Q: What does GGA-PBEsol give for Cu4Pd (space group C2/m) (remark: doubtful: it relaxed to a cell whose proportions differ from the given one's by over 8%)?
A: The calculated band gap E_g is 0.00 eV.

Task: estimate the GGA-PBEsol result for Al3AgTi2 (space group Cmmm).
Answer: cell volume per atom 15.8 Å³/atom

Q: What does optB88-vdW give for GaFe2Ti3(110) surface (space group P4/mmm) (8.2 Å film) (remark: doubtful: it includes the strain energy of another functional's geometry)?
A: The surface energy σ is 2.12 J/m2.

Q: What does HSE give for PbGeTeO6(11-20) surface (space group P312) (5.1 Å film)?
A: The ⟨d_NN⟩ is 1.851 Å, the z_max − z_min of the slab's atomic positions is 4.156 Å and the minimum nearest-neighbour distance is 1.693 Å.

Q: What does HSE give for Ga(Pd) in PdTe2 (space group P-3m1) (1 in 9)?
A: The energy of substitution is 0.89 eV.

Q: What does r²SCAN give for the (11-20) surface of InBi (space group P63mc) (9.5 Å film)?
A: The ionization energy is 4.51 eV.

Task: estimate the r2SCAN+D3(BJ)-ATM result for In(Sn) in SnSr2I6 (space group R-3m) (1 in 4) (remark: doubtful: the moment doesn't fit the electron count, so bands are partly filled on this k-mesh).
Answer: net spin magnetic moment per cell 0.778 μB and maximum site-projected spin moment 0.281 μB

Q: What does r²SCAN give for Pt(V) in scheelite-type VYO4 (space group I4_1/a) (1 in 4)?
A: The unit-cell parameter c is 11.03 Å, the average bond length at the dopant site (4 nearest neighbors) is 1.936 Å and the ΔV_atom/V_atom is 0.533 %.

Q: What does PBEsol+DMFT give for PdMnS2(10-10) surface (space group R-3m) (4.5 Å film)?
A: The largest long-lived d-shell local moment in the paramagnetic state is 3.087 μB and the maximum instantaneous local moment of a d shell is 3.337 μB.

Q: What does HISS give for Cu4MnSc5(110) surface (space group P4/mmm) (9.0 Å film)?
A: The N(E) within ~0.2 eV of E_F is 0.573 states/eV per atom, the DOS spin polarization near E_F is 2.43 % and the maximum site-projected spin moment is 4.277 μB.

Q: What does r²SCAN give for Al4NiYGe2(11-20) surface (space group R-3m) (10.2 Å film)?
A: The surface energy σ is 1.40 J/m2.

Q: What does r²SCAN give for RuPt8 (space group I4/mmm)?
A: The E_f is 0.02 eV per atom.

Task: estimate the GGA-PBEsol result for Li2Ba2SbBi(11-20) surface (space group P-6m2) (9.8 Å film).
Answer: calculated band gap E_g 0.62 eV

Q: What does HSE06+D3(BJ) give for Pt2Se3 (space group C2/m)?
A: The N(E) within ~0.4 eV of E_F is 0.189 states/eV per atom.

Q: What does r2SCAN+rVV10 give for Ga4Mn2Y(101) surface (space group I4/mmm) (8.0 Å film)?
A: The N(E) within ~0.2 eV of E_F is 0.529 states/eV per atom, the DOS spin polarization near E_F is -30.23 % and the maximum site-projected spin moment is 4.154 μB.

Q: What does HSE give for VLaSrO4 (space group Cmcm) (remark: doubtful)?
A: The calculated band gap E_g is 0.74 eV.

Task: estimate the HSE result for GeO2 (space group C2/m).
Answer: cell volume per atom 9.8 Å³/atom
Experiment gives GeO2 (P42/mnm) a volume of 9.21 Å³/atom (diffraction).

Task: estimate the GGA-PBEsol result for neutral V(Zn) (site 3 of 3) in Zn3Cd4Te7 (space group Imm2) (28-atom cell) (remark: doubtful).
Answer: net spin magnetic moment per cell 0.283 μB and maximum site-projected spin moment 0.046 μB

Task: estimate the HSE result for SrBa2S3(10-10) surface (space group P-3m1) (11.4 Å film).
Answer: ionization energy 4.20 eV

Task: estimate the PET-OMat-S (machine-learned potential) result for Cd(Au) in AuSrP (space group P6_3/mmc) (1 in 8).
Answer: energy of substitution 0.99 eV

Task: estimate the HISS+SOC result for a film, in (001) orientation, of AlBiO3 (about 10 Å thick (on the ordered crystal's own axes), with Y for the outermost Bi).
Answer: ionization energy 7.02 eV

Task: estimate the r²SCAN result for neutral V(Mo) in Mo2InRbO8 (space group P-3m1) (36-atom cell).
Answer: mean radial shift ⟨Δr⟩ of the defect's first neighbours (negative if inward) -0.423 Å and largest displacement magnitude among host-lattice atoms 0.991 Å

Q: What does PET-OMAD-S (machine-learned potential) give for GaCdSbTe (space group R3m)?
A: The C44 is 18.29 GPa, the Poisson's ratio (Hill) is 0.284, the polycrystalline longitudinal sound velocity is 3.473 km s⁻¹, the transverse acoustic velocity v_T in polycrystalline form is 1.906 km s⁻¹ and the Debye temperature from elastic constants is 200.9 K.

Task: estimate the r²SCAN result for PtSnO4(110) surface (space group I4_1md) (6.9 Å film).
Answer: electron affinity χ 6.52 eV

Task: estimate the HISS result for neutral Te(i) in SnPb3SeTe3 (space group Pmm2) (32-atom cell).
Answer: calculated largest spacing between adjacent energy levels near the Fermi level 0.547 eV and calculated HOMO-LUMO gap 0.547 eV

Q: What does WC give for ordered Rb0.5Li0.5Br (space group P4/nmm)?
A: The calculated band gap E_g is 3.79 eV.

Q: What does GGA-PBEsol give for Zr2Hf2C2SO (space group P2/m)?
A: The cell volume per atom is 13.5 Å³/atom.

Task: estimate the HSE result for MoSTe (space group Imm2).
Answer: calculated band gap E_g 1.23 eV

Q: What does HSE give for TaKN2(110) surface (space group I-42d) (4.1 Å film)?
A: The calculated lowest direct band-gap energy E_dir is 1.974 eV.
Measurements on bulk TaKN2 (Pbca) find a band gap of 2.5 eV (powder, diffuse reflectance).

Task: estimate the r2SCAN+SOC result for the (110) surface of HfTi4C5 (space group C2/m) (8.8 Å film).
Answer: work function 3.92 eV

Q: What does MACE-MPA-0 (machine-learned potential) give for In5Rh4Ir (space group P4/mmm)?
A: The C44 is 77.14 GPa, the Poisson's ratio (Hill) is 0.361, the polycrystalline longitudinal sound velocity is 4.267 km s⁻¹, the transverse acoustic velocity v_T in polycrystalline form is 1.989 km s⁻¹ and the Debye temperature from elastic constants is 259.3 K.

Task: estimate the r²SCAN result for Cu3Sc3SiGe2(10-10) surface (space group P-62m) (16.7 Å film).
Answer: work function 3.14 eV